| Crystal | Space group | System | Method | Remark | Theoretical E_g [eV] | observed |
|---|---|---|---|---|---|---|
| fcc Ar | Fm-3m | - | r2SCAN meta-GGA | - | 9.50 | band gap 13.85 eV (solid, exciton series limit, solidified gas, electron energy loss) |
| Al2 Ge1 Se1 | I-42d | -2.4% (001) biaxial strain, out-of-plane dimension fixed | MS1 | - | 1.48 | - |
| Ga1 Nb4 S8 | F-43m | at 2 GPa | DFT (PBEsol) | - | 0.00 | Ga1 Nb4 S8 (cubic lacunar spinel, F-43m) at ambient pressure: band gap 0.13 eV (single crystal, 300 K, infrared reflectivity) |
| HgMg4S5 | I-4 | +1.5% uniaxial strain along [110] | LAK | - | 3.18 | - |
| NbP2 | C2/m | -1% biaxial strain in the (010) plane | SG4 | - | 0.00 | - |
| Ca1 Cu2 O3 | Pmmn | +1.5% [100] uniaxial strain | SG4 | - | 0.00 | - |
| Ga2 Te5 | Cmc21 | -0.8% [100] uniaxial strain | r2SCANh | - | 1.45 | Ga2 Te5 (I4/m): smallest direct gap 1.36 eV (film, optical absorption corrected for scattering) |
| Hf1 S8 Ti3 | R-3m | - | r2SCAN0 | - | 1.63 | - |
| C14H8O2 | P21/c | - | GW (G₀W₀@PBEsol) | - | 4.56 | - |
| Mo3 S2 Te4 | P3m1 | - | HSE06+D3(BJ) | - | 0.00 | - |
| Hg1 O1 | P63mc | - | HSE06+D3(BJ) | - | 0.00 | Hg1 O1 (Pnma): band gap 2.2 eV |
| Se2 Sn1 | R-3m | +3% [11-20] uniaxial strain | r2SCAN+D3(BJ) | - | 0.33 | unstrained Se2 Sn1 (P-3m1): band gap 1.2 eV (300 K, optical absorption) |
| Hf1 Mo6 P4 | P-6m2 | at 6 GPa | DFT (PBEsol) | - | 0.00 | - |
| NaYIn2I6 | R3 | - | r2SCANh | - | 3.59 | - |
| Au9 In1 Sn2 | P4/mmm | - | MS-PBEl | - | 0.00 | - |
| S2 Se4 V3 | P3m1 | same cell size and shape as Mo3S2Se4 | r2SCAN+D3(BJ) | - | 0.00 | - |
| La1 Se4 V1 | I41/a | - | HSE06 hybrid DFT | - | 1.18 | - |
| Cd3 Mg1 Se3 Te1 | P3m1 | same cell size and shape as MgZn3Se3Te | HLE16 | - | 1.75 | - |
| PbZnTe2 | R-3m | - | SCAN | - | 0.00 | - |
| Ga2 Sc1 Se6 Y3 | Cm | biaxially strained by +1.6% in the (100) plane | HISS | - | 0.00 | - |
| Ag1 As2 La2 O1 | C2/m | - | r2SCAN meta-GGA | - | 0.36 | - |
| Ca2 Cu1 Fe2 | Immm | - | HSE06 hybrid DFT | not the ground state; doubtful: it relaxed to a cell whose proportions differ from the given one's by over 8% | 0.00 | - |
| NbS | I41md | - | GFN1-xTB (tight binding) | doubtful: it relaxed to a cell whose proportions differ from the given one's by over 8% | 0.00 | - |
| Se2 W1 | P-6m2 | +3.6% shear deformation between [11-20] and [1-100] | r2SCAN meta-GGA | - | 1.22 | unstrained Se2 W1 (2H, P63/mmc): band gap 1.2 eV (bulk, indirect) |
| C7H6N4S3 | P-1 | - | HSE12s | - | 2.74 | - |
| Cd1 O6 Ta2 | C2/m | - | DD-r2SCANH | - | 6.30 | - |
| YCuGa | C2/m | on the lattice of YAgGa | HSE12s+SOC | - | 0.00 | - |
| C4H6N6O3 | C2/c | at 1 GPa | HSE06+D3 | - | 3.46 | - |
| Pt2 S1 Se1 | P-4m2 | - | DFT (PBEsol) | - | 0.19 | - |
| Co1 Fe5 Ni2 Pd2 | P4/mmm | - | DFT (PBEsol) | - | 0.00 | - |
| TaAl2 | Pnma | - | HSE06 hybrid DFT | - | 0.00 | - |
| Au4 Ti1 | I4/m | +1.5% [110] uniaxial strain | HSE12 | - | 0.00 | - |